When γ-HMnO2 in P21/c (+2.25% shear strain between [100] and [010]) is calculated with DFT-PBE (remark: doubtful: the k-points may have missed a band edge, or a crossing of bands), the computed band gap is 0.94 eV.
We ran DFT-r2SCAN on monoclinic ordered Ta3.5Nb0.5CN in Pm, #6 (biaxial ε∥ = -2.4%, (010) plane) and found that its volume is 13.2 Å³/atom.
When trigonal GeScSb3S7 in P3m1, #156 is calculated with r2SCAN+rVV10, the volume is 22.9 Å³/atom.
When rutile SnO2 in P42/mnm, #136 (under uniaxial strain of -2% in the [001] direction) is calculated with PET-OMat-S (machine-learned potential), the energy relative to the unstrained cell is 4.653 meV/atom and the uniaxial stress, positive in tension is -5.942 GPa.
We ran DFT (LDA) on AlSb in F-43m and found that its volume is 28.4 Å³/atom. Experimentally, it has a volume of 28.86 Å³/atom (diffraction).
We ran PBE0@PBE on tetragonal RbH8InN4 in P4/n, #85 (biaxial ε∥ = +0.75%, (001) plane) and found that its computed band gap is 4.56 eV.
When α-NaAlO2 in R-3m is calculated with SevenNet-l3i5 (machine-learned potential), the volume is 9.8 Å³/atom.
We ran DFT-PBEsol on rocksalt TiN in Fm-3m, #225 (+1.5% strain along the [111] axis, no transverse cell relaxation) and found that its density of states within about 0.2 eV of the Fermi level is 0.409 states/eV per atom, its mean Fermi velocity is 7.235 10⁵ m/s, its energy relative to the unstrained cell is 3.402 meV/atom and its uniaxial stress, positive in tension is 7.547 GPa.
When orthorhombic ordered Hf0.5Zr0.5NbN2 in Pmm2, #25 (+2% equibiaxial strain in (001), other strain components zero) is calculated with r2SCAN+rVV10, the computed band gap is 0.00 eV.
We ran PBE+D3(BJ) on trigonal AuSbBiCl in P3m1, #156 (remark: doubtful) and found that its density of states within about 0.2 eV of the Fermi level is 0.342 states/eV per atom.
We ran DFT-HSE06 on cubic CsRbMnH6 in F-43m, #216 (constrained to the CsKMnH6 lattice) and found that its net magnetic moment is 0.33 μB/atom.
When SrBi2TiO6 in R32 is calculated with PET-OMat-S (machine-learned potential), the volume is 16.8 Å³/atom.
We ran DFT-PBEsol on trigonal ordered In0.5Ga0.5Sb in P3m1, #156 (biaxial ε∥ = +1%, (0001) plane) and found that its strain normal to the (0001) plane is -0.456 %.
When orthorhombic WRuIr2O8 in Cmmm, #65 is calculated with DFT-r2SCAN, the computed band gap is 0.00 eV.
When trigonal Sc5AlN6 in P31m, #157 is calculated with PET-OMAD-S (machine-learned potential), the formation energy is -1.83 eV/atom.
When a 2D form of ZrNCl (uniaxial strain of +1.5% in the sheet plane, transverse to the shortest primitive vector, no Poisson relaxation) is calculated with DFT-r2SCAN, the lowest optical phonon at the zone centre (negative if imaginary) is 121.6 cm⁻¹.
We ran SCAN on zincblende WN and found that its density of states within about 0.2 eV of the Fermi level is 0.891 states/eV per atom and its mean Fermi velocity is 4.823 10⁵ m/s.
We ran DFT-PBE on trigonal AuAg2Sn in P3m1, #156 (remark: without LO-TO splitting) and found that its highest zone-center phonon frequency is 145 cm-1.
When tetragonal RuNi3Si8 in P4/mmm, #123 is calculated with SevenNet-l3i5 (machine-learned potential), the formation energy is -0.40 eV/atom.
We ran Tersoff (force field) on orthorhombic SiO2 in Pna21, #33 (under uniaxial strain of -1.5% in the [001] direction) and found that its volume is 15.7 Å³/atom. Measurements on unstrained SiO2 (P3121) find a volume of 12.58 Å³/atom (diffraction).
When hexagonal ordered ScGa0.5Al0.5O3 in P-6m2, #187 (at p = 16 GPa) is calculated with DFT-PBE, the hole mass (harmonic mean over directions) is 1.074 m_e.
When monoclinic Fe3CoB4 in Pm, #6 (under uniaxial strain of +2% in the [001] direction) is calculated with DFT-r2SCAN, the mean transverse strain is -0.554 %.
We ran DFT-PBE on rhombohedral AsMn2SbO6 in R3m, #160 (biaxial ε∥ = -1.5%, (0001) plane) and found that its lattice constant a is 5.508 Å, its lattice constant c is 14.79 Å, its density is 5.163 g/cm³, its mean distance to the nearest neighbour is 1.917 Å, its shortest distance from As to its first shell of neighbours is 1.865 Å and its longest distance from As to its first shell of neighbours is 1.865 Å.
We ran DFT-PBEsol on tetragonal LuScAl2O6 in I-42m, #121 and found that its lowest optical phonon at the zone centre (negative if imaginary) is -250.1 cm⁻¹.